DFT results

We ran DFT (PBEsol) on potassium trisulfide [Cmc2$_1$, no. 36] and found that its volume is 26 Å³ per atom. Experimentally, it has a volume of 27.08 Å³/atom (diffraction).

We ran DFT (PBEsol) on the (11-20) surface of Ge3SSeTe [P3m1] (9.9 Å film) and found that its electron affinity is 4.1 eV.

When a (0001)-oriented ilmenite nickel titanate surface (9.2 Å slab) is calculated with PBEsol+U, the largest spin moment on one atom is 1.648 μB.

We ran DFT (PBE) on a (10-11)-oriented R8 silicon surface [R-3, no. 148] (hydrogen-terminated film, 10.5 Å thick) and found that its distance between the film's outermost nuclei other than H is 9.423 Å and its shortest distance between two atoms other than H is 2.326 Å.